1. Ca2NCl in No. 166, -3% strain applied along the [0001] axis: DFT (PBEsol) cell length a 3.635 Å, c-axis lattice parameter 18.99 Å, crystallographic density D_x 2.970 g/cc, mean nearest-neighbor separation 2.532 Å, minimum first-shell distance around Cl 2.878 Å, maximum first-shell Cl–neighbour separation r_max 2.878 Å [measured: unstrained Ca2NCl (R-3m): a = 3.666, c = 19.711 Å]
2. L12 Sn3La in No. 221, +1.5% strain applied along the [001] axis: DFT (r2SCAN) lowest q = 0 optical phonon frequency ν_opt (minus sign if imaginary) 35.47 cm^-1
3. ScGaSi2O7 in C2, on the lattice of ScInSi2O7: DFT (PBEsol) theoretical minimum vertical band gap 3.494 eV
4. ZnCuTi2Si4 in No. 115: PET-OMAD-S (machine-learned potential) G_Hill 82.89 GPa, Young's modulus (Voigt–Reuss–Hill average) 204.6 GPa, elastic stiffness constant C11 227.4 GPa, elastic stiffness constant C12 109.8 GPa, elastic stiffness constant C13 79.29 GPa, elastic stiffness constant C33 179.3 GPa
5. MoNbTiSi6 in No. 3, biaxial ε_∥ = +2.4%, (001) plane: DFT (r2SCAN) near-Fermi-level density of states (DOS, window half-width ≈ 0.2 eV) 0.305 states/eV per atom
6. cubic SrSnO3 in Pm-3m, at 8 GPa: DFT (PBEsol) conduction-band effective mass 0.23 m0
7. HfSiC2 in No. 8: PW91 (remark: doubtful: it includes the strain energy of another functional's geometry) ΔE_f -0.26 eV atom⁻¹
8. NiPtFeMn in No. 47: DFT (PBE) volume 13.1 Å3/atom
9. high-temperature clinoenstatite (MgSiO3), biaxial ε_∥ = +0.75%, (001) plane: DFT (PBE) volume 11.3 Å3/atom [measured: unstrained MgSiO3 (Pbca): volume 10.43 Å³/atom (diffraction)]
10. hexagonal BiNa3 in No. 194: RPBE theoretical bandgap 0.00 eV [measured: BiNa3 (6-layer polytype, P63/mmc): band gap 0.07 eV (film, 4 layers, 4.5 K, scanning tunnelling spectroscopy)]
11. rutile HfO2: DFT (LDA) (remark: doubtful: it includes the strain energy of another functional's geometry) ΔE_f -3.82 eV atom⁻¹ [measured: HfO2 (monoclinic, P21/c): formation enthalpy -1144.7 kJ/mol (298 K)]
12. MgTe in No. 225, initial structure: rock salt: PBE+D3(BJ) ΔE_f -0.84 eV atom⁻¹ [measured: MgTe (wurtzite (B4), P63mc): formation enthalpy -208 kJ/mol (298 K)]
13. Sn2PbAu2Li in No. 160: MACE-MPA-0 (machine-learned potential) elastic stiffness constant C44 12.77 GPa
14. AgLi5Cl6 in No. 164, -3% strain applied along the [1-100] axis: DFT (PBEsol) volume 16.7 Å3/atom
15. GaInAsSb in No. 160, biaxial ε_∥ = +3.6%, (0001) plane: DFT (PBE) volume 31.7 Å3/atom
16. Ruddlesden–Popper Ru2Sr3O7 in No. 139, -3.6% strain along [001], no Poisson relaxation: DFT (PBEsol) theoretical bandgap 0.00 eV
17. Hg3CdMgTe5 in No. 44: DFT (r2SCAN) theoretical minimum vertical band gap 0.395 eV
18. Al2NP in No. 160: DFT (LDA) elastic stiffness constant C44 53.88 GPa
19. Ni5Pt3CoFe3 in No. 47, [001], [100] shear strain component = +1.5%: PET-OMat-S (machine-learned potential) strain energy E_s 1.264 meV per atom, τ_shear 2.243 GPa
20. Hf2N2O in I4/mmm: PET-OMat-S+D3(BJ) (machine-learned potential) B_0 165 GPa
21. Ga2AlN3 in P3m1, P3m1 order with 17% unlike pairs: PET-MAD-S 1.6 (machine-learned potential) volume 11.1 Å3/atom
22. Sn4GeSeTe4 in No. 160: PW91 theoretical minimum vertical band gap 0.397 eV
23. Al5CuTa2 in No. 123: DFT (PBE) near-Fermi-level density of states (DOS, window half-width ≈ 0.2 eV) 0.513 states/eV per atom
24. TaAsF in No. 156: PBE+D3(BJ) theoretical bandgap 0.00 eV